Calculated properties

rhombohedral Na2Cu11Au6 (R-3m, no. 166)
functional: DFT (r2SCAN)
density: 11.06 g/cm³
energy above competing phases: 64 meV/atom
cohesive energy: 3.52 eV/atom
states at Fermi level: 0.27 per eV per atom

cubic Ba3SbI3 (Pm-3m, no. 221)
functional: hybrid DFT (HSE06)
computed least direct gap: 1.39 eV

tetragonal PaCo2Si2 (I4/mmm, no. 139)
functional: DFT (r2SCAN)
largest atomic moment: 0.73 μB
magnetisation: 0.06 T
size of the spin polarisation at Fermi level: 35 %

rhombohedral HoTa3WC5 (R3m, no. 160), without spin polarization
functional: DFT-PBE
bulk modulus: 282 GPa

Ba2LuOsO6 (Fm-3m)
functional: DFT (r2SCAN)
energy given off on taking up CO2: 1.27 eV per molecule
mass that the first step takes up as CO2: 10.0 %

orthorhombic Rb4PbO3 (Pbca, no. 61)
functional: r2SCAN+rVV10
shear modulus: 12 GPa
Young's modulus: 30 GPa

Ca2NI (R-3m)
functional: r2SCAN+rVV10
volume: 22.4 Å³ per atom

chernovite (YAsO4)
functional: DFT (r2SCAN)
bulk modulus: 140 GPa
expt.: bulk modulus = 142 GPa (zircon, powder, 300 K, high-pressure XRD)

monoclinic Fe2VS4 (Pc, no. 7)
functional: a test of r2SCAN+rVV10's magnetic order (no splitting calculated)
mean altermagnetic splitting in HSE06: 0.000 eV

triclinic Na2H2S3O10F2 (P1, no. 1)
functional: r2SCAN+rVV10
formation energy: -1.66 eV per atom

monoclinic Rb3VO(CO3)(O2)2 (Cm, no. 8)
functional: r2SCAN+rVV10
bulk modulus: 33 GPa

YNp2CN2 (P4/nmm)
functional: DFT (r2SCAN)
density: 10.82 g/cm³
cohesive energy: 6.24 eV/atom
states at Fermi level: 0.49 per eV per atom

tetragonal LiFeCl4 (P-42c, no. 112)
functional: r2SCAN+rVV10
formation energy: -1.46 eV per atom

orthorhombic BiHfTaO6 (Pna21, no. 33)
functional: DFT (r2SCAN)
volume: 13.2 Å³ per atom

tetragonal TiTcO4 (I41md, no. 109)
functional: a study of an altermagnet's splitting in HSE06 (with r2SCAN+U's k-mesh correction)
remark: from a coarse k-mesh
mean altermagnetic splitting in HSE06: 0.157 eV

rhombohedral PbMnCl6 (R-3, no. 148)
functional: r2SCAN+U
density: 3.87 g/cm³
energy above competing phases: 65 meV/atom

WCo2Ni (Ama2)
functional: DFT (r2SCAN)
formation energy: 0.04 eV per atom

BaZnAsH (P4/nmm)
functional: DFT (r2SCAN)
volume: 21.3 Å³ per atom

hexagonal Pr3MnBi5 (P63/mcm, no. 193)
functional: DFT (r2SCAN)
shear modulus: 15 GPa
Young's modulus: 42 GPa

monoclinic LiMnTiO4 (C2/c, no. 15)
functional: DFT-PBE
formation energy: -2.36 eV per atom

LaIrSe2S (Pnma)
functional: hybrid DFT (HSE06)
computed least direct gap: 1.11 eV

orthorhombic La2YMn3O9 (Pnma, no. 62), double counting: following, kelvin: 600
functional: PBEsol+DMFT at 600 K
magnetic ions' share of the states at the poorer edge of that gap: 64 %

monoclinic LiAg2F6 (Pc, no. 7)
functional: DFT (r2SCAN)
net magnetic moment: 0.00 μB per atom

monoclinic CsAgCd2P2 (C2/m, no. 12)
functional: r2SCAN+rVV10
formation energy: -0.25 eV per atom